First-principles data

CAM-B3LYP predicts that monoclinic CsAgCdO2 (C2/m, monoclinic) has a computed min. direct gap of 5.537 eV, a G_H of 9.94 GPa, a polycrystalline Young's modulus (Hill) of 27.59 GPa, a ν_H of 0.388, a polycrystalline longitudinal sound velocity of 3.011 km s⁻¹ and a speed of sound (shear waves, polycrystal) of 1.287 km s⁻¹.
hybrid DFT (HSE06) gives trigonal MgZn7S5Se3 (P3m1, trigonal) a computed min. direct gap of 2.687 eV.
HSE12 predicts that monoclinic Cd3HgSe2STe (Cm, monoclinic) has a computed min. direct gap of 1.158 eV.
hybrid DFT (HSE06) gives rhombohedral MgCd3S2Se2 (R3m, rhombohedral) a computed min. direct gap of 1.897 eV.
DFT (r2SCAN) predicts that tetragonal ZrSnO4 (I41/amd, tetragonal) has a computed min. direct gap of 3.299 eV.
DFT (PBEsol) gives orthorhombic Zn5STe4 (Imm2, orthorhombic) a computed min. direct gap of 0.961 eV.
mBJ gives LuTaSe4 (P2/c) a computed min. direct gap of 1.103 eV.
DFT (PBEsol) gives orthorhombic Ga2S3 (Imm2, orthorhombic) (remark: doubtful: two programs disagree under PBEsol) a computed min. direct gap of 1.493 eV. In the lab, Ga2S3 (monoclinic, Cc) shows a band gap of 3.05 eV (single crystal, 300 K, thermoreflectance).
r2SCAN0 predicts that cubic ZnO (F-43m, cubic) (-1.6% isotropic strain within the (110) plane) has a computed min. direct gap of 3.384 eV. When unstrained ZnO (zinc blende, F-43m) is measured, the band gap is 3.27 eV.
DFT (r2SCAN) gives YAlF6 (Fm-3m) (+1.5% biaxial strain in the (001) plane) a computed min. direct gap of 8.021 eV.
hybrid DFT (HSE06) predicts that trigonal InGa2AlSb4 (P3m1, trigonal) has a computed min. direct gap of 0.590 eV and a hole conductivity effective mass (directional harmonic mean) of 0.116 mₑ.
DD-PBE0 predicts that trigonal Sc2InN3 (P-3m1, trigonal) ([0001] axis strained uniaxially by -0.5%) has a computed min. direct gap of 2.896 eV.
hybrid DFT (HSE06) gives Cu2CdSiS2Te2 (C2) (-2% uniaxial strain along [001]) a computed min. direct gap of 1.713 eV, a strain energy of 1.371 meV/atom and a longitudinal stress in uniaxial tension (+) or compression (−) of -0.912 GPa.
hybrid DFT (HSE06) predicts that rhombohedral Ca2NH (R-3m, rhombohedral) has a computed min. direct gap of 2.940 eV.
B1WC predicts that rhombohedral MgCdZn2S4 (R3m, rhombohedral) ([11-20] axis strained uniaxially by -3.6%) has a computed min. direct gap of 2.534 eV.
DFT (r2SCAN) predicts that half-Heusler TiCoSb (+0.75% isotropic strain within the (001) plane) has a computed min. direct gap of 1.907 eV.
HISS gives tetragonal BaCaTe2 (P4/mmm, tetragonal) a computed min. direct gap of 2.579 eV.
TASK predicts that monoclinic SnGe5S2Te4 (Cm, monoclinic) ([100] axis strained uniaxially by -2%) (remark: doubtful: the cells may differ in a second way, such as a distortion that only some of them made, so their differences needn't come from the stated change) has a computed min. direct gap of 0.625 eV.
HSE06+D3(BJ) predicts that triclinic SeOF2 (P1, triclinic) (at 2 gigapascals) has a computed min. direct gap of 6.108 eV.
hybrid DFT (HSE06) gives monoclinic RbBe2F5 (C2, monoclinic) (+3% [010]/[100] shear strain) a computed min. direct gap of 9.618 eV.
hybrid DFT (HSE06) gives orthorhombic MgCd2Se3 (Cmc21, orthorhombic) (+1% isotropic strain within the (001) plane) a computed min. direct gap of 2.169 eV, a strain energy of 1.449 meV/atom and an average in-plane stress (σ_xx + σ_yy)/2 (tensile > 0) of 0.821 GPa.
DFT (r2SCAN) predicts that orthorhombic AlB2PAs2 (Imm2, orthorhombic) ([010] axis strained uniaxially by +1.2%) has a computed min. direct gap of 1.576 eV.
DSH gives orthorhombic HfTi2SiO8 (Imm2, orthorhombic) a computed min. direct gap of 4.194 eV.
PBEsol0 predicts that orthorhombic AuRhF4 (Cmmm, orthorhombic) has a computed min. direct gap of 2.366 eV.
r2SCAN+rVV10 gives orthorhombic Cd2OS (Pnma, orthorhombic) (remark: doubtful: it relaxed to a cell whose proportions differ from the given one's by over 8%) a computed min. direct gap of 0.700 eV.
hybrid DFT (HSE06) gives trigonal CaCu2Te2 (P-3m1, trigonal) a computed min. direct gap of 2.197 eV.
hybrid DFT (HSE06) gives trigonal BaLuO6Br (P312, trigonal) (at 3 gigapascals) a computed min. direct gap of 2.990 eV.
SCAN predicts that BaS2 (I4/mcm) (+1.5% biaxial strain in the (001) plane) has a computed min. direct gap of 2.251 eV.
HSEsol predicts that TlHSe (I4mm) has a computed min. direct gap of 2.083 eV.
hybrid DFT (HSE06) predicts that CsIrSe2 (P63/mmc) (on the lattice of CsIrS2) has a computed min. direct gap of 2.042 eV.
r2SCAN+D4 gives rhombohedral In3Ga5P2As6 (R3m, rhombohedral) a computed min. direct gap of 0.357 eV.
TPSSh predicts that tetragonal HfTiGe2O8 (I-4, tetragonal) (at 4 gigapascals) has a computed min. direct gap of 3.787 eV.